VAu2 (space group I4/mmm) / SCAN+rVV10 (remark: not the ground state) / net spin moment 0.71 Bohr magnetons per atom
Cs3KRb2Au3F3 (space group No. 8) / PET-MAD-S 1.6 (machine-learned potential) / Hill shear modulus 7.81 GPa / Young's modulus (Voigt–Reuss–Hill average) 20.30 GPa / Poisson's ratio (Hill) 0.300 / longitudinal wave speed c_L in a polycrystal 2.228 km s⁻¹ / transverse wave speed c_T in a polycrystalline solid 1.191 km s⁻¹ / θ_D from elastic constants 125.3 K
Pb2OSe (space group No. 122) / WC (remark: without LO-TO splitting) / top zone-centre optical mode 290 cm-1
TiSi2-type titanium digermanide / r²SCAN / density of electronic states g(E) within roughly 0.2 eV on either side of the Fermi level 0.334 states/eV per atom / direction-averaged Drude plasma frequency 5.004 eV / directionally averaged resistivity–mean free path product 14.48 10⁻¹⁶ Ω m²
ordered Ba1.5Sr0.5Pd2Ag (space group No. 5) / PET-OMAD-S (machine-learned potential) / K_0 52 GPa
Sr2CuO2Br (space group No. 166) / r²SCAN (remark: without LO-TO splitting) / top zone-centre optical mode 649 cm-1
ordered Sn0.6Si0.4 (space group No. 166) / GFN1-xTB (tight binding) / volume 28.6 A^3/atom
In4GaPAs4 (space group Imm2) / GGA-PBEsol (remark: without LO-TO splitting) / top zone-centre optical mode 311 cm-1
Ti2N (space group P63/mmc) / TM / E_form -0.96 eV/atom; vs lab value: Ti2N (P42/mnm): formation enthalpy = -397.4 kJ/mol, or -1.373 eV/atom (handbook value quoted as experimental)
Rb2NbSeBr3F2 (space group No. 42) / r²SCAN / ρ_calc 3.757 g/cm3 / mean nearest-neighbour (NN) spacing 2.578 Å / cell parameter a 9.520 Å / b-axis lattice constant 10.51 Å / c-axis lattice parameter 10.97 Å / d_avg (F site to first-shell neighbours) 1.899 Å
NbIrRhPt (space group Pmmm) / r²SCAN / volume 14.9 A^3/atom
InAlTe3 (space group No. 9) / PET-MAD-S 1.6 (machine-learned potential) (remark: without LO-TO splitting) / top zone-centre optical mode 346 cm-1
CoAgTe4 (space group No. 10), at 1.5 GPa / BLYP / volume 27.9 A^3/atom
AgCu4Sn (space group F-43m) / GGA-PBEsol (remark: without LO-TO splitting) / top zone-centre optical mode 319 cm-1
GeSi6C (space group No. 156), +1.5% biaxial (0001) strain at constant perpendicular cell length / WC / density of electronic states g(E) within roughly 0.2 eV on either side of the Fermi level 0.090 states/eV per atom
SnSi4C (space group No. 44), at 4 GPa / HISS / volume 17.6 A^3/atom